Q: What does DFT (r2SCAN) give for HgO₂Sr [R-3m, rhombohedral] (remark: without LO-TO splitting)?
A: The top zone-centre optical mode is 655 cm^-1.

Task: estimate the DFT (LDA) result for BLuSe₃ [R-3c, rhombohedral] (remark: without LO-TO splitting).
Answer: top zone-centre optical mode 740 cm^-1

Task: estimate the DFT (PBEsol) result for AlB2-type tantalum diboride ((11-20) in-plane biaxial strain of -3%) (remark: without LO-TO splitting).
Answer: top zone-centre optical mode 908 cm^-1

Task: estimate the DFT (PBEsol) result for wurtzite zinc oxide [P6₃mc, hexagonal] (under an applied pressure of 5 GPa) (remark: without LO-TO splitting).
Answer: top zone-centre optical mode 556 cm^-1
Experimentally, ZnO (P63mc) has a highest zone-centre phonon of 552 cm⁻¹ (the silent B1 mode, at 10 K, by inelastic neutron scattering, on a single crystal).